DFT results

Crystal & Space group & System & Functional & Remark & Result & experimental value \\
\hline
BaIn & Cmcm & - & r²SCAN & - & enthalpy of formation -0.58 eV atom⁻¹ & - \\
tetragonal NaAuBr$_4$ & I4/mcm & - & r2SCAN+rVV10 & - & V$_{zz}$(Br) 59.36 10²¹ V/m²; asymmetry parameter of the electric field gradient at the bromine site 0.22; nuclear quadrupole resonance frequency of ⁷⁹Br 223.3 MHz; ⁷⁹Br nuclear quadrupole coupling constant 443.1 MHz & - \\
GaSiAs & P3m1 & - & r²SCAN & - & net spin moment 0.00 Bohr magnetons per atom & - \\
BiHgF3 & R3m & - & PBE with spin-orbit coupling & - & valence-band-edge spin splitting Δ$_v$ (PBE) 2 meV; VBM Rashba coupling constant α at the GGA-PBE level 0.05 eV Å; spin-splitting energy at the bottom of the conduction band at the PBE level 638 meV; PBE-calculated Rashba spin-orbit coupling strength at the bottom of the conduction band 2.34 eV Å; uniaxial fraction of the spin texture at the conduction band minimum in PBE 50 % & - \\
1T-nickel ditelluride & - & - & r2SCAN+rVV10, from the Fermi surface & - & mean free-carrier plasma frequency ω$_{pl}$ 4.94 eV & - \\
tetragonal LiMg$_2$Zr & P4/mmm & - & r²SCAN & the magnetic order is undecided & maximum local moment m$_{max}$ 0.55 μ_B; saturation magnetization 0.00 T; magnitude of the spin polarisation P at the Fermi energy 0.0 %; energy of the lowest non-ferromagnetic order relative to the ferromagnetic state -2.2 meV per magnetic atom & - \\
cubic Ca$_3$Rh$_4$Ge$_4$ & I$\bar{4}$3m & - & GGA-PBEsol & - & electrical resistivity of a square nanowire 8 nm wide at room temperature 91.9 uOhm cm & - \\
monoclinic CaY$_2$Te$_2$Br$_4$ & C2/m & - & r²SCAN & - & average electron effective mass 0.95 m₀ & - \\
LiBaAgS2 & P3m1 & - & a fit to the RPA's screening (on r2SCAN's bands) & - & reciprocal screening length 1.25 Å⁻¹ & - \\
cubic Li$_2$PtBi & F$\bar{4}$3m & - & r2SCAN+rVV10 & - & net spin moment 0.00 Bohr magnetons per atom & - \\
Bi2Ti4O11 & C2/c & - & HSE & - & net spin moment 0.00 Bohr magnetons per atom & - \\
hexagonal Rb$_6$HgSe$_4$ & P6$_3$mc & - & an optimally tuned hybrid (PBE-based) & - & tuned short-range exact-exchange admixture 33.5 %; ⟨r²⟩ − ⟨r⟩² of the Wannier function used for tuning 7.37 Å² & - \\
Cs3CdH5 & I4/mcm & - & the Bethe-Salpeter equation (on r2SCAN's bands) & - & S$_1$ exciton binding energy (BSE) 0.457 eV & - \\
tetragonal sodium metaborate & I$\bar{4}$2d & - & HSE & - & mean atomic volume 8.4 Å³/atom & NaBO2 (R-3c): volume = 11.08 Å³/atom (diffraction) \\
orthorhombic ZnIBr & I2$_1$2$_1$2$_1$ & - & r2SCAN+rVV10 & - & mean atomic volume 32.8 Å³/atom & - \\
alpha-RuP4 & P21/c & - & r²SCAN & - & average electron effective mass 0.76 m₀ & - \\
TlBa2NbO6 & Fm-3m & - & HSE & - & net spin moment 0.00 Bohr magnetons per atom & - \\
monoclinic lithium aluminum tetrafluoride & C2/m & - & r²SCAN & - & net spin moment 0.00 Bohr magnetons per atom & - \\
TiO(SO4) & P4/n & - & r2SCAN+rVV10 & with a line 97% as strong at 358 cm⁻¹ & frequency of the most intense Raman mode in the 120–400 cm⁻¹ range 287 cm-1 & - \\
YAlC & Cmcm & - & r²SCAN & - & maximum phonon frequency ω$_{max}$ at the Gamma point (no NAC) 779 cm-1; min. optical phonon freq. 100 cm-1; RMS phonon frequency 328 cm-1 & - \\
monoclinic Ga$_2$GeS$_5$ & Cm & - & r²SCAN & - & mean atomic volume 22.1 Å³/atom & - \\
rhombohedral Sn$_4$AsSe$_3$ & R$\bar{3}$m & - & r²SCAN & - & enthalpy of formation -0.30 eV atom⁻¹ & - \\
tsumoite (bismuth monotelluride) & - & - & r2SCAN, with faces that a learned potential relaxed and DFT didn't & - & energy of formation of a 5 nm nanocrystal based on surface slabs optimised with an ML potential instead of DFT -0.116 eV atom⁻¹ & - \\
Ta2Nb & Fmmm & - & GGA-PBEsol & - & logarithmic average phonon frequency ω$_{log}$ 13.1 meV; London penetration depth λ$_L$ in the clean limit 33 nm; ξ$_0$ (clean limit) 38 nm; Fermi-surface variation of the superconducting energy gap Δ 23 %; λ$_{ep}$⟨(ħω)²⟩ 241 meV² & - \\
rhombohedral Li$_2$HfI$_6$ & R$\bar{3}$ & - & r2SCAN+rVV10, averaged at 300 K & - & avg. m$_h$* 1.13 m₀ & - \\
orthorhombic RbBiCl$_2$F$_2$ & Cmcm & start: r²SCAN & GW (G0W0@r2SCAN) & - & theoretical E$_g$ 6.33 eV & - \\
KAs3O4Cl2 & P1 & - & r2SCAN+rVV10 & - & mass per unit volume 3.63 g cm⁻³; energy relative to competing phases 67 meV per atom; cohesion energy 3.80 eV atom⁻¹ & - \\
monoclinic potassium selenocyanate & P2$_1$/c & - & r²SCAN & - & high-frequency dielectric constant 2.80 & - \\
tetragonal BaAu$_2$Sn$_2$ & P4/nmm & - & r²SCAN & - & enthalpy of formation -0.64 eV atom⁻¹ & - \\
monoclinic indium digermanate & - & - & r2SCAN+rVV10 & - & mass per unit volume 5.71 g cm⁻³; energy relative to competing phases 33 meV per atom; cohesion energy 4.92 eV atom⁻¹ & - \\
tetragonal Ti$_2$TcIn & P4/mmm & - & r²SCAN & - & mass per unit volume 7.62 g cm⁻³; energy relative to competing phases -13 meV per atom; cohesion energy 4.97 eV atom⁻¹; density of states at the Fermi level 0.33 per eV per atom & - \\
LiScH2O & P-6m2 & - & r²SCAN & - & mass per unit volume 2.57 g cm⁻³ & - \\